Task: estimate the DFT-r2SCAN result for Al2LaNiRh (P4/nmm).
Answer: average net Bader charge per La atom 1.50 e, average net Bader charge per Ni atom -2.26 e, average net Bader charge per Rh atom -1.89 e and average net Bader charge per Al atom 1.32 e

Q: What does DFT-r2SCAN give for B2Ir5Mg2Sn (P4/mbm)?
A: The volume per atom is 13.7 Å³/atom.

Task: estimate the r²SCAN+rVV10 shifted to the HSE06 gap result for C17H38N4O3 (P1).
Answer: refractive index in the long-wavelength limit 1.58, high-frequency relative permittivity 2.50, refractive index n (λ = 589 nm) 1.59, long-wavelength Δn 0.014, optical birefringence at 589 nm 0.016 and Vd 60

Task: estimate the DFT-r2SCAN result for hafnium tetrafluoride (P2_1/c).
Answer: incompressibility K 105 GPa

Task: estimate the DFT-r2SCAN result for the Mössbauer hyperfine parameters of 121Sb in AsSbZr2 (P6_3/mmc).
Answer: δIS (Sb, rel. to InSb) 1.42 mm/s, Sb quadrupole coupling constant 1.69 mm/s, principal EFG component Vzz at the Sb site -3.85 ×10²¹ V/m² and Sb quadrupolar asymmetry parameter ηQ 0.00

Q: What does r²SCAN+SOC give for BiLaO4 (I4_1/a)?
A: The spin-orbit-induced spin splitting in the valence band is 0.00 meV, the linear-in-k valence-band spin-splitting parameter is 0.00 eV Å, the spin splitting ΔCB is 0.00 meV and the linear spin-splitting coefficient of the conduction band is 0.00 eV Å.

Task: estimate the r²SCAN+rVV10 result for potassium tetrabromopalladate(II) (P4/mmm).
Answer: enthalpy of formation -1.32 eV atom⁻¹
In the lab, it shows a formation enthalpy of -938.1 kJ/mol (298.15 K, National Bureau of Standards selected thermochemical value).

Task: estimate the r²SCAN+rVV10 shifted to the HSE06 gap result for Cs2Rb3AuP2 (P63/mmc).
Answer: refractive index in the long-wavelength limit 2.51, high-frequency relative permittivity 6.30, refractive index n (λ = 589 nm) 2.57, long-wavelength Δn 0.594, optical birefringence at 589 nm 0.357 and E_onset (direct absorption, α = 1/μm) 1.48 eV

Task: estimate the r²SCAN+rVV10 result for InSnSe3 (P-31m).
Answer: second-order elastic constant C11 92.0 GPa, second-order elastic constant C12 32.1 GPa, second-order elastic constant C13 10.0 GPa, second-order elastic constant C33 30.3 GPa, second-order elastic constant C44 3.0 GPa and second-order elastic constant C15 2.4 GPa

Q: What does DFT-r2SCAN give for HfMg3Pd4 (I4/mmm)?
A: The K0 is 114 GPa.

Q: What does DFT-r2SCAN give for InMnPt6 (P4/mmm)?
A: The density of states at the Fermi level with spin-orbit coupling is 0.79 per eV per atom.

Q: What does DFT-r2SCAN give for Al9Co3Y2 (Cmcm)?
A: The calculated energy band gap is 0.00 eV.

Task: estimate the DFT-r2SCAN result for Ba3Ga3Ir2 (Cmcm).
Answer: enthalpy of formation -0.51 eV atom⁻¹

Q: What does r²SCAN+rVV10 give for Ge3SeS2 (P21/m)?
A: The second-order elastic constant C46 is 0.4 GPa.

Q: What does DFT-r2SCAN give for LaScZn2 (P4/mmm) (remark: metallic, and in good metals electrons carry most of the heat)?
A: The Pugh's ratio B/G is 2.23, the P-wave velocity VP is 4.11 km/s, the vt is 2.18 km/s, the mean sound speed is 2.43 km/s, the TD is 258 K and the κph,min is 0.60 W m-1 K-1.

Q: What does r²SCAN+rVV10 give for K2RaSnTe4 (I-42m)?
A: The hole eff. mass (ab plane) is 0.69 m0 and the effective hole mass along the crystallographic c axis is 3.6 m0.